PET-MAD-S 1.6 (machine-learned potential) gives Pb2SnSe2Te (I4mm) (under uniaxial strain of -2.25% in the [100] direction, other dimensions fixed) a strain energy of 6.259 meV atom⁻¹ and a uniaxial stress (tension positive) of -1.464 GPa.
PBEsol gives Cd3ZnS4 (P-43m) (+0.5% isotropic strain within the (001) plane) a theoretical density of 4.735 g/cc, an average nearest-neighbour interatomic distance of 2.409 angstrom, a smallest first-neighbour distance of zinc of 2.343 angstrom, a maximum first-shell Zn–neighbour separation r_max of 2.343 angstrom and a strain along the (001) plane normal of -0.710 %.
r2SCAN+rVV10 gives GeS (F-43m) (remark: doubtful: it includes the strain energy of another functional's geometry) an energy per atom referenced to the Cmcm structure of 389.4 meV atom⁻¹.
PET-OMat-S (machine-learned potential) gives Hf2NbMoC4 (R3m) an elastic tensor component C44 of 199.6 GPa, a VRH Poisson's ratio of 0.231, a polycrystalline longitudinal sound velocity of 6.879 km s⁻¹, a vt (polycrystal) of 4.068 km s⁻¹ and a Debye temperature ΘD from the average sound velocity of 591.6 K.
PBEsol+D3(BJ) gives TlAgSe (P4/mmm) (external pressure of 15 GPa) an electronic density of states near the Fermi level (within about 0.2 eV) of 0.381 states/eV per atom.
r2SCAN gives MoCo2B4 (Immm) ((010) biaxial strain, ε∥ = +3%, ε⊥ = 0) an electronic density of states near the Fermi level (within about 0.2 eV) of 0.272 states/eV per atom.
SCAN gives MoFeSn (P6_3/mmc) a magnetic moment per atom of 0.00 μB/atom.
LDA predicts that PbSiSb2 (R3m) (external pressure of 1 GPa) has a ⟨vF⟩ of 9.176 10⁵ m/s.
GW (G₀W₀@PBE) predicts that h-BN (P6_3/mmc) (external pressure of 2 GPa) has a computed Eg of 4.54 eV. Measurements on BN (hexagonal (hBN), P63/mmc) at ambient pressure find an optical gap of 5.9 eV (electron energy loss spectroscopy).
PBEsol gives SnSi5C6 (C2) (external pressure of 15 GPa) an electron band mass of 0.29 mₑ.
MACE-MPA-0 (machine-learned potential) predicts that NaFeF3 (Cmcm) (+1% isotropic strain within the (010) plane) has a volume per atom of 12.9 A^3/atom. In experiments on unstrained NaFeF3 (Cmcm), the volume is 11.95 Å³/atom (300 K, diffraction).
PBEsol gives CoZn4O5 (P3m1) an electronic density of states near the Fermi level (within about 0.4 eV) of 0.430 states/eV per atom.
PBE gives CsH2PO4 (P2_1/m) (-0.75% isotropic strain within the (001) plane) a strain energy of 0.458 meV atom⁻¹ and an average in-plane stress (tensile positive) of -0.421 GPa.
MACE-MPA-0 (machine-learned potential) gives Ge5Si11 (Pm) (+0.5% isotropic strain within the (001) plane) a strain energy of 0.597 meV atom⁻¹ and an average in-plane stress (tensile positive) of 0.900 GPa.
PBE gives BiNbO4 (Cmmm) a volume per atom of 14.5 A^3/atom. In experiments on BiNbO4 (P-1), the volume is 13.55 Å³/atom (diffraction).
GLLB-SC predicts that ScAlN2 (I41/amd) (+0.8% biaxial strain in the (001) plane) has a computed Eg of 2.66 eV.